Computed values

Q: What does LDA give for Cd₂SSe in #156 (strained +2.25% in shear between [112̄0] and [11̄00])?
A: The theoretical band gap Eg is 0.5 eV.

Q: What does HSE06 give for Ag3AsSSe3 in Cm?
A: The theoretical band gap Eg is 0.8 eV.

Q: What does PBEsol give for AgSbS in #62?
A: The theoretical band gap Eg is 0.0 eV.

Q: What does HSE06 give for Ni₃In in #194 (-0.8% strain applied along the [0001] axis)?
A: The theoretical band gap Eg is 0.0 eV.
Measurements on unstrained Ni3In (P63/mmc) find a band gap of 0 eV (a metal, no gap).

Q: What does HSE06+D3 give for SbGaCl₆ in #5?
A: The theoretical band gap Eg is 3.9 eV.

Q: What does HSE03+SOC give for Pd₅Ag₂Se in #107?
A: The theoretical band gap Eg is 0.0 eV.

Task: estimate the HISS result for InGa₆As₇ in #146 (cell parameters taken from InGa₆P₇).
Answer: theoretical band gap Eg 2.1 eV

Task: estimate the PBEsol result for Nb₅Pb in #65 ((010) biaxial strain, ε = -0.5%).
Answer: theoretical band gap Eg 0.0 eV

Task: estimate the HSE06 result for ZrHf₂Al₄ in #139 (cell parameters taken from ZrTa₂Al₄).
Answer: theoretical band gap Eg 0.0 eV

Task: estimate the HSE06 result for HfZrTa4Mo2C6 in Pm (+1.5% biaxial strain in the (010) plane, other dimensions held).
Answer: theoretical band gap Eg 0.0 eV

Q: What does TM give for Ge3Sc2Se3Te3 in R3m (+3.6% biaxial strain in the (0001) plane)?
A: The theoretical band gap Eg is 0.0 eV.

Task: estimate the PBEsol result for RhNiCu₃Al₅ in #99 (+2% (100) biaxial strain, out-of-plane dimension fixed).
Answer: theoretical band gap Eg 0.0 eV